Computed values

| formula | symmetry | system | observed | functional | remark | result |
|---|---|---|---|---|---|---|
| rock-salt zirconium(III) nitride | Fm-3m | - | - | DFT-PBEsol | without LO-TO splitting | top zone-centre optical mode 501 cm^-1 |
| O4 Ru1 V1 | Cmmm | - | - | SevenNet-l3i5 (machine-learned potential) | without LO-TO splitting | top zone-centre optical mode 558 cm^-1 |
| Zn2SnSiN4 | Pc | - | - | MACE-MPA-0 (machine-learned potential) | without LO-TO splitting | top zone-centre optical mode 771 cm^-1 |
| Co2PdPtNi2 | P3m1 | - | - | r2SCAN+rVV10 | - | density of states within about 0.2 eV of the Fermi energy 1.006 states/eV per atom; spin polarization near the Fermi level -71.14 %; maximum atom-resolved spin moment 2.097 Bohr magnetons |
| SnGeS2 | Cm | - | - | DFT (LDA) | doubtful | min. optical phonon freq. at Γ (imag. as negative) 52.36 cm^-1 |
| WMoSe4 | P-6m2 | +3% biaxial strain in the (0001) plane | - | DFT (LDA) | - | mean atomic volume 20 A^3/atom |
| AlB2-type TaB2 | P6/mmm | - | shear modulus = 228 GPa (powder), Young's modulus = 550 GPa | DFT-r2SCAN | - | density of states within about 0.2 eV of the Fermi energy 0.317 states/eV per atom; Fermi-surface average of vF 9.110 10⁵ m/s; polycrystalline shear modulus in the Voigt-Reuss-Hill approximation 203.3 GPa; modulus of elasticity (Hill average) 502.3 GPa; elastic stiffness c11 616.5 GPa; elastic stiffness c12 161.5 GPa |
| Ag3 In3 Li2 | Cm | - | - | DFT (LDA) | doubtful: it includes the strain energy of another functional's geometry | heat of formation -0.2 eV atom⁻¹ |
| Ga1 In1 S1 Se1 | - | 2D form, uniaxial strain εxx = +1%, x ∥ shortest lattice vector | - | PBEsol+D3(BJ) | - | electron effective mass m* 0.20 m₀ |
| Ni6 Pd1 Pt1 Si8 | Pm | - | - | MACE-MPA-0 (machine-learned potential) | - | polycrystalline shear modulus in the Voigt-Reuss-Hill approximation 68.57 GPa; modulus of elasticity (Hill average) 180.1 GPa |
| B1 Ga3 N8 Sc4 | Pm | - | - | GLLB-SC | - | electron effective mass m* 0.34 m₀ |
| Al2 O6 Sr1 Zr1 | R32 | - | - | DFT-r2SCAN | - | heat of formation -3.3 eV atom⁻¹ |